According to SevenNet-0+D3(BJ) (machine-learned potential), S3Sc2 (C2/m) (ε_[010] = -0.5%, uniaxial) has a cell volume per atom of 20.3 A^3/atom. At the PET-OMat-S (machine-learned potential) level, ordered Mg0.75Zn0.25S (C2/m) (+2.4% equibiaxial strain in (010)) shows a cell volume per atom of 18.2 A^3/atom. According to PET-MAD-S 1.6 (machine-learned potential), ordered Hf0.5Ti0.5N (Pmmn) has a cell volume per atom of 10.7 A^3/atom. According to PBE+D3(BJ), S2Zr (P-3m1) (-1.5% equibiaxial strain in (0001)) has a cell volume per atom of 21.3 A^3/atom. According to SevenNet-0 (machine-learned potential), Pb3HfNb2O9 (Cmmm) (-2.4% biaxial strain in the (001) plane) has a cell volume per atom of 13.6 A^3/atom. According to PBE+D3(BJ), ordered W0.75Mo0.25S0.5Se1.5 (Pm) has a cell volume per atom of 19.3 A^3/atom. At the r2SCAN level, WZ AsGa shows a cell volume per atom of 22.7 A^3/atom. In experiments on AsGa (F-43m), the volume is 22.59 Å³/atom (diffraction). According to r2SCAN, anatase HfO2 (-1% equibiaxial strain in (001)) has a cell volume per atom of 13.7 A^3/atom. In the lab, unstrained HfO2 (P21/c) shows a volume of 11.53 Å³/atom (diffraction). According to r2SCAN, MnO3Zr (R-3) has a cell volume per atom of 12.2 A^3/atom. According to PBE, GeSi5 (I-4m2) (-0.5% biaxial strain in the (110) plane) has a cell volume per atom of 20.8 A^3/atom. At the rVV10 level, BN (P63/mmc) (+2% equibiaxial strain in (0001)) shows a cell volume per atom of 9.6 A^3/atom. Experiment gives unstrained BN (P63/mmc) a volume of 9.04 Å³/atom (diffraction). According to r2SCAN+D4, ordered InP0.25As0.5Sb0.25 (R3m) (+3% equibiaxial strain in (0001)) has a cell volume per atom of 30.3 A^3/atom. According to AM05, F4SrZn (Cmc21) has a cell volume per atom of 14.0 A^3/atom. When F4SrZn (I41/a) is measured, the volume is 14.42 Å³/atom (diffraction). According to PBE+U, MnNaO5Ta (C2/c) has a cell volume per atom of 13.7 A^3/atom. According to PBEsol, GeSiCSn (P3m1) (+1.2% uniaxial strain along [0001]) has a cell volume per atom of 18.5 A^3/atom. According to PBE, PbSb2O6 (R-3m) has a cell volume per atom of 13.5 A^3/atom. As measured, PbSb2O6 (P-31m) has a volume of 14.54 Å³/atom (diffraction). According to MACE-MPA-0+D3(BJ) (machine-learned potential), N2O3Rb2SSe2 (Pm) (+0.8% equibiaxial strain in (001)) has a cell volume per atom of 24.0 A^3/atom. At the PBEsol level, BiK2NbO6 (Fm-3m) shows a cell volume per atom of 13.5 A^3/atom. According to PET-MAD-S 1.6+D3(BJ) (machine-learned potential), ordered In0.75Ga0.25Se0.5S0.5 (P3m1) (-1.5% equibiaxial strain in (0001)) has a cell volume per atom of 26.1 A^3/atom. According to WC, LaCu2In (Fm-3m) (-1.5% uniaxial strain along [111]) has a cell volume per atom of 19.2 A^3/atom. In the lab, unstrained LaCu2In (Fm-3m) shows a volume of 20.14 Å³/atom (diffraction). According to PBE, hexagonal FeTe has a cell volume per atom of 18.6 A^3/atom. When it is measured, the volume is 17.67 Å³/atom (diffraction). At the PBEsol level, AlInN3Sc (Cm) (-3.6% equibiaxial strain in (001)) shows a cell volume per atom of 12.7 A^3/atom. According to PET-MAD-S 1.6 (machine-learned potential), ordered Ge0.5Si2.5N4 (Pm) (-3.6% equibiaxial strain in (100)) has a cell volume per atom of 10.2 A^3/atom. According to r2SCAN, B2 AlNi (Pm-3m) (at p = 10 GPa) has a cell volume per atom of 11.1 A^3/atom. As measured, AlNi (Pm-3m) at ambient pressure has a volume of 11.96 Å³/atom (diffraction).